First-principles data

Ag4CuNiSn2 in Pmm2 | PW91 (remark: doubtful: it includes the strain energy of another functional's geometry) | formation energy 0.04 eV/atom
Mn4GaAlP4 in C2/m | WC (remark: doubtful: it includes the strain energy of another functional's geometry) | formation energy -0.27 eV/atom
LaLuO3 in P3m1 | PBE+D3(BJ) | formation energy -3.45 eV/atom
ilmenite-type NaBiO3 | SevenNet-0 (machine-learned potential) | formation energy -1.21 eV/atom
Fe3C2Ge in P63/mmc | PBEsol | formation energy 0.11 eV/atom
ordered W0.5Mo0.5N in P3m1 | RPBE (remark: doubtful: it includes the strain energy of another functional's geometry) | formation energy -0.35 eV/atom
Sr2RuZrO6 in P4/mmm | MACE-MPA-0 (machine-learned potential) | formation energy -2.62 eV/atom
TaNbP2 in Imm2, Imm2 order with 17% unlike pairs | PBE | formation energy -0.99 eV/atom
TiGeSiO6 in P2 | AM05 (remark: doubtful: it includes the strain energy of another functional's geometry) | formation energy -2.41 eV/atom
V3CB2 in Amm2 | PBEsol | formation energy -0.33 eV/atom
MgV2O6 in Fm-3m | PBEsol (remark: doubtful: it includes the strain energy of another functional's geometry) | formation energy -2.18 eV/atom; vs experimental value: MgV2O6 (C2/m): formation enthalpy = -2208.3 kJ/mol (298 K)
Au2BiSn in P-6m2 | PBEsol | formation energy -0.12 eV/atom
Ca2Mg4SbBi3 in P3m1 | PBEsol | formation energy -0.61 eV/atom
Au5In in Pmm2 | PBE (remark: doubtful: it includes the strain energy of another functional's geometry) | formation energy 0.00 eV/atom
Sn2GeSeTe2 in P-3m1 | PBE | formation energy -0.26 eV/atom
Au2Bi in P63/mmc | r2SCAN | formation energy 0.17 eV/atom
ordered Pt2Ge0.25Si0.75 in P2/m | PET-OMAD-S (machine-learned potential) | formation energy -0.66 eV/atom
Zr3VTi4Si8 in Pmm2 | MACE-MPA-0 (machine-learned potential) | formation energy -0.50 eV/atom
Hf2Ti5N7 in C2/m, C2/m ordering, 52% unlike pairs | PBE | formation energy -1.80 eV/atom
VW3 in Cmmm | r2SCAN+SOC | formation energy -0.05 eV/atom
LaOBiSe2 in P4/nmm | LDA | formation energy -1.83 eV/atom
Ca2As in I4/mmm | PBE+D3 (remark: doubtful: it includes the strain energy of another functional's geometry) | formation energy -1.05 eV/atom
L10 NiFe | PBEsol | formation energy -0.05 eV/atom
TiSn3Se8 in C2/m | r2SCAN+D3(BJ) | formation energy -0.62 eV/atom
Cu2Ga2HfSnO8 in Imm2 | LDA (remark: doubtful: it includes the strain energy of another functional's geometry) | formation energy -2.00 eV/atom
zinc-blende CdS in F-43m | LDA (remark: doubtful: it includes the strain energy of another functional's geometry) | formation energy -0.68 eV/atom; vs experimental value: formation enthalpy = -148 kJ/mol (give or take 0.022, at 298 K, by oxide melt solution calorimetry)
ordered Ta0.25Nb0.75S2 in P2/m | PBE (remark: doubtful: it includes the strain energy of another functional's geometry) | formation energy -1.05 eV/atom
La2V2O9 in C2/m | LDA (remark: doubtful: it includes the strain energy of another functional's geometry) | formation energy -2.86 eV/atom
DyBi2O4Br in P4/mmm | SevenNet-l3i5 (machine-learned potential) | formation energy -2.02 eV/atom
Pd2SbHg in Fm-3m | LDA | formation energy -0.25 eV/atom
Al4GaB7N12 in P3m1 | r2SCAN | formation energy -1.00 eV/atom
CdTiO3 in R3c | PBE (remark: doubtful: it includes the strain energy of another functional's geometry) | formation energy -2.21 eV/atom; vs experimental value: CdTiO3 (R-3): formation enthalpy = -1231 kJ/mol (298 K, Barin's thermochemical tables)